compound; symmetry; method; result; measured
delafossite copper aluminum oxide; R-3m; r²SCAN; "principal EFG component Vzz at the Cu site -7.53 ×10²¹ V/m²; asymmetry parameter η of the Cu EFG tensor 0.00; magnitude of the Cu quadrupole coupling constant 40.0 MHz; maximum copper nuclear quadrupole resonance (NQR) frequency 20.0 MHz; principal EFG component Vzz at the Al site 0.96 ×10²¹ V/m²; asymmetry parameter η of the Al EFG tensor 0.00"; quadrupole coupling = 56.24 MHz (for Cu, for ⁶³Cu, at 298 K, by nuclear quadrupole resonance)
CaNi2AsP; I4mm; r²SCAN; "principal EFG component Vzz at the Ca site -0.53 ×10²¹ V/m²; asymmetry parameter η of the Ca EFG tensor 0.00; magnitude of the Ca quadrupole coupling constant 0.526 MHz; maximum calcium nuclear quadrupole resonance (NQR) frequency 0.113 MHz; principal EFG component Vzz at the Ni site 1.77 ×10²¹ V/m²; asymmetry parameter η of the Ni EFG tensor 0.03"; -
Ba3Al2P4; Pnma; r²SCAN+rVV10; "principal EFG component Vzz at the Al site -0.85 ×10²¹ V/m²; asymmetry parameter η of the Al EFG tensor 0.66; magnitude of the Al quadrupole coupling constant 3.01 MHz; maximum aluminum nuclear quadrupole resonance (NQR) frequency 0.842 MHz"; -
RbCdPdF6; Imma; r²SCAN; "principal EFG component Vzz at the Rb site -2.32 ×10²¹ V/m²; asymmetry parameter η of the Rb EFG tensor 0.64; magnitude of the Rb quadrupole coupling constant 7.48 MHz; maximum rubidium nuclear quadrupole resonance (NQR) frequency 3.99 MHz; principal EFG component Vzz at the Cd site -12.7 ×10²¹ V/m²; asymmetry parameter η of the Cd EFG tensor 0.08"; -
MoPt2-type CrNi2; -; r²SCAN; "principal EFG component Vzz at the Cr site 0.32 ×10²¹ V/m²; asymmetry parameter η of the Cr EFG tensor 0.12; magnitude of the Cr quadrupole coupling constant 1.16 MHz; maximum chromium nuclear quadrupole resonance (NQR) frequency 0.581 MHz; principal EFG component Vzz at the Ni site 1.43 ×10²¹ V/m²; asymmetry parameter η of the Ni EFG tensor 0.76"; -
Sc2Mn4Ga3C3; C2/c; r²SCAN; "principal EFG component Vzz at the Sc site -1.14 ×10²¹ V/m²; asymmetry parameter η of the Sc EFG tensor 0.30; magnitude of the Sc quadrupole coupling constant 6.07 MHz; maximum scandium nuclear quadrupole resonance (NQR) frequency 1.29 MHz"; -
KAu2F7; C2/c; r²SCAN; "principal EFG component Vzz at the K site 1.21 ×10²¹ V/m²; asymmetry parameter η of the K EFG tensor 0.30; magnitude of the K quadrupole coupling constant 1.77 MHz; maximum potassium nuclear quadrupole resonance (NQR) frequency 0.899 MHz"; -
Pd4AgP; C2/c; r²SCAN; "principal EFG component Vzz at the Ag site 1.59 ×10²¹ V/m²; asymmetry parameter η of the Ag EFG tensor 0.66; principal EFG component Vzz at the P site 2.22 ×10²¹ V/m²; asymmetry parameter η of the P EFG tensor 0.70"; -
TlCuScF6; C2; r²SCAN+U; "principal EFG component Vzz at the Sc site 1.96 ×10²¹ V/m²; asymmetry parameter η of the Sc EFG tensor 0.70; magnitude of the Sc quadrupole coupling constant 10.4 MHz; maximum scandium nuclear quadrupole resonance (NQR) frequency 2.12 MHz"; -
TlCoScCl6; C2; r²SCAN+U+rVV10; "principal EFG component Vzz at the Sc site -0.10 ×10²¹ V/m²; asymmetry parameter η of the Sc EFG tensor 0.53; magnitude of the Sc quadrupole coupling constant 0.532 MHz; maximum scandium nuclear quadrupole resonance (NQR) frequency 0.111 MHz"; -
Sr2PdCu3Ga4; P-4m2; r²SCAN; "principal EFG component Vzz at the Sr site -0.42 ×10²¹ V/m²; asymmetry parameter η of the Sr EFG tensor 0.34; magnitude of the Sr quadrupole coupling constant 3.07 MHz; maximum strontium nuclear quadrupole resonance (NQR) frequency 0.507 MHz; principal EFG component Vzz at the Pd site 5.24 ×10²¹ V/m²; asymmetry parameter η of the Pd EFG tensor 0.00"; -
La4S2Br3; P-3m1; r²SCAN+rVV10; "principal EFG component Vzz at the S site 0.60 ×10²¹ V/m²; asymmetry parameter η of the S EFG tensor 0.00; magnitude of the S quadrupole coupling constant 1.01 MHz; maximum sulfur nuclear quadrupole resonance (NQR) frequency 0.506 MHz"; -